Computed values

| Formula | Symmetry | System | Method | Remark | Work function [eV] | measured |
|---|---|---|---|---|---|---|
| Cu3SbSe4 | I-42m | (100) face, t_film = 14.3 Å | DFT (r2SCAN) | - | 5.2 | - |
| NiNb2S5 | Cmcm | sheet, 1 ML | PBE+D3(BJ) | - | 5.6 | - |
| β-iron monoboride | Pnma | (010) face, t_film = 5.9 Å | DFT (r2SCAN) | doubtful | 4.9 | FeB (Pnma): work function 3.6 eV |
| TaAsBr | R3m | sheet, 4-layer | DFT-LDA | doubtful | 3.9 | - |
| Hf2TiC3 | Cmmm | (010) face, t_film = 13.5 Å | r²SCAN+rVV10 | - | 4.4 | - |
| InSb (indium antimonide) | Imm2 | (100) face, t_film = 14.0 Å | DFT (PBEsol) | - | 4.1 | InSb (F-43m): work function 4.77 eV (300 K, photoelectric emission) |
| FeCu4Al5 | P4/mmm | (101) face, t_film = 5.7 Å | DFT (PBEsol) | doubtful | 4.3 | - |
| HfNbCN | R3m | (11-20) face, t_film = 8.0 Å | DFT (PBE) | - | 3.5 | - |
| NiCuAl | P3m1 | (11-20) surface, 4.0 Å film | DFT (PBE) | - | 4.4 | - |
| CoGe (cobalt monogermanide) | - | (100) film, ≈11 Å thick, Co → Pt substitution at the outermost Co sites | DFT (r2SCAN) | - | 5.1 | - |
| PtNiSi2 | Pmn21 | (100) face, t_film = 5.2 Å | DFT (r2SCAN) | - | 4.8 | - |
| ZrSi (zirconium monosilicide) | - | (010) film, ≈8 Å thick, Si → Sn substitution at the outermost Si sites | DFT (PBEsol) | - | 4.2 | - |
| CoNiSi2 | P21 | (001) face, t_film = 8.8 Å | DFT (r2SCAN) | - | 4.7 | - |
| TiPtSi2 | Pmn21 | (100) face, t_film = 8.1 Å | DFT (PBE) | - | 4.4 | - |
| NbP (niobium phosphide) | I41md | (110) face, t_film = 7.0 Å | DFT (PBE) | - | 4.0 | - |
| HfSeTe | - | Sb replacing Se in a sheet, 25% Sb substitution | DFT-LDA | doubtful | 5.4 | - |
| NbGa3 | I4/mmm | (100) face, t_film = 3.8 Å | DFT (PBEsol) | - | 4.0 | - |
| Fe2CoNi | P4/mmm | (110) surface, 5.4 Å film | DFT (PBE) | - | 4.6 | - |
| ordered TiSTe0.25Se0.75 | - | Cl replacing Se in a sheet, substituted fraction x = 1/9 | DFT-LDA | doubtful | 5.5 | - |
| PdNi | P-3m1 | (10-10) face, t_film = 9.2 Å | DFT-LDA | - | 5.3 | - |
| BeFeNiSi | F-43m | (110) face, t_film = 3.8 Å | DFT (PBEsol) | doubtful | 5.0 | - |
| TiMoN2 | - | (10-10) film, ≈7 Å thick, N → As substitution at the outermost N sites | PW91 | - | 4.9 | - |
| α-yttrium dicarbide | - | (100) face, t_film = 9.1 Å | DFT (r2SCAN) | - | 3.1 | - |
| 3R-NbS2 | R3m | sheet, 1 layer | DFT-LDA | - | 6.4 | - |
| HfTi2 | C2/m | (110) face, t_film = 8.6 Å | DFT-LDA | - | 3.7 | - |
| hexagonal FeGe | P6/mmm | (10-10) surface, 14.3 Å film | DFT-LDA | - | 4.5 | - |
| TiVSi4 | Amm2 | (010) face, t_film = 6.9 Å | DFT (PBEsol) | - | 4.6 | - |
| ordered Hf1.5Ti0.5CN | P4mm | (110) face, t_film = 11.4 Å | DFT (PBE) | - | 3.0 | - |
| AlB2-type scandium diboride | P6/mmm | (11-20) face, t_film = 10.9 Å | DFT (PBEsol) | - | 3.7 | work function 5 eV (single crystal, (11-20) face, synchrotron X-ray photoemission) |
| V2F3Br3 | - | sheet | DFT (PBE) | doubtful | 5.8 | - |
| TiSi | - | (100) film, about 10 Å thick, with Al for the outermost Si | WC | - | 3.0 | - |
| NbMo5 | Cmmm | (010) face, t_film = 6.7 Å | DFT (PBEsol) | - | 4.8 | - |